- AgNi3Co2 in P4/mmm, +0.75% biaxial strain parallel to (001): SevenNet-0 (machine-learned potential) volume per atom 12 Å³ per atom
- ZnMgLa2N in P4/mmm, P = 4.5 GPa: HISS volume per atom 22 Å³ per atom
- ordered Rb0.5Li0.5TlBr0.5Cl1.5 in Pm: GGA-PBEsol volume per atom 31 Å³ per atom
- Cu2NiLa in R3m: r²SCAN volume per atom 18 Å³ per atom
- Cu2AuAgSr2Si4 in C222: HSE volume per atom 19 Å³ per atom
- Ta2WTi in Fm-3m: HSE volume per atom 17 Å³ per atom
- IrGe in P63/mmc: HISS volume per atom 16 Å³ per atom [lab value: IrGe (Pnma): volume = 15.37 Å³/atom (diffraction)]
- Ru2SrGe2 in I4/mmm: SevenNet-0 (machine-learned potential) volume per atom 20 Å³ per atom
- Zr2LuN3 in I4/mmm: r2SCAN+SOC volume per atom 12 Å³ per atom
- Na3HF2 in Immm, uniaxially strained by -0.8% along [001]: SevenNet-0 (machine-learned potential) volume per atom 13 Å³ per atom
- ordered PtAl0.25Ga0.75Ge in P-43m: r²SCAN volume per atom 18 Å³ per atom
- RbO3Cl in R3m: WC volume per atom 17 Å³ per atom [lab value: volume = 17.51 Å³/atom (diffraction)]
- MgSrC2O6 in R-3: r²SCAN volume per atom 11 Å³ per atom
- La2O2Te in P-3m1: MACE-MPA-0 (machine-learned potential) volume per atom 23 Å³ per atom [lab value: La2O2Te (I4/mmm): volume = 22.26 Å³/atom (diffraction)]
- Ga2SbSe in C2/m: GGA-PBEsol volume per atom 22 Å³ per atom
- Al4As3Bi in P-43m: LDA volume per atom 24 Å³ per atom
- Pb2PtCaO6 in Cmmm, uniaxially strained by +1.5% along [100]: HSE volume per atom 14 Å³ per atom
- MgMn2Zn4O7 in R3m: MACE-MPA-0 (machine-learned potential) (remark: not the ground state) volume per atom 13 Å³ per atom
- BeK2Rb2P2 in R-3m: LDA volume per atom 32 Å³ per atom
- MgAg4P2 in P42/mnm: GGA-PBEsol volume per atom 18 Å³ per atom
- RhAgRb2H6 in P-3m1: LAK volume per atom 17 Å³ per atom
- GaZrSc in P4/nmm: GGA-PBEsol volume per atom 20 Å³ per atom
- AlRbPH in P63mc: PET-OMAD-S (machine-learned potential) volume per atom 21 Å³ per atom
- HfSc2Te4 in Cmmm, -1% biaxial strain parallel to (001): BEEF-vdW volume per atom 28 Å³ per atom